1. Mo2CrS2Se4 (P3m1, #156): LDA (remark: not the ground state; doubtful) volume 18.6 Å³ per atom
2. InAlPSb (P3m1, #156): SCAN+rVV10 volume 26.8 Å³ per atom
3. La3Cu2Zn4 (C2/m, #12): r2SCAN+D3(BJ)-ATM volume 21.5 Å³ per atom
4. Pb2SnCdTe4 (R-3m, #166): r2SCAN volume 32.5 Å³ per atom
5. Ti6Al2O (P-3m1, #164): LAK volume 15.4 Å³ per atom
6. CaZn2Bi2 (P-3m1, #164): WC volume 26.7 Å³ per atom
7. greenockite (CdS), (10-10)-plane biaxial strain: +2%: MACE-MPA-0 (machine-learned potential) volume 26.8 Å³ per atom [measured: unstrained CdS (P63mc): volume = 25.12 Å³/atom (diffraction)]
8. K5H4Cl (R-3m, #166): r2SCAN volume 24.5 Å³ per atom
9. S (R-3m, #166): BEEF-vdW volume 24.3 Å³ per atom [measured: S (Fddd): volume = 26.15 Å³/atom (293 K, diffraction)]
10. SO2 (I4_1/amd, #141): vdW-DF2 volume 12.8 Å³ per atom [measured: SO2 (Aea2): volume = 18.45 Å³/atom (143 K, diffraction)]
11. V2MnSn5Si (C2), +2.4% biaxial strain in the (001) plane: r2SCAN volume 20.1 Å³ per atom
12. Ga2Al2SbAs3 (P3m1, #156): PBEsol volume 24.3 Å³ per atom
13. MnRh3Ga2 (P-3m1, #164), magnetic configuration: parallel: r2SCAN volume 13.7 Å³ per atom
14. orthorhombic perovskite CaZrO3, uniaxial [010] strain of -0.8%: r2SCAN volume 12.9 Å³ per atom [measured: unstrained CaZrO3 (Pnma): volume = 12.87 Å³/atom (diffraction)]
15. W3AlN4 (Fmm2): r2SCAN volume 9.9 Å³ per atom
16. MnCo2Al3 (I4/mmm, #139): PET-OMat-S (machine-learned potential) volume 12.0 Å³ per atom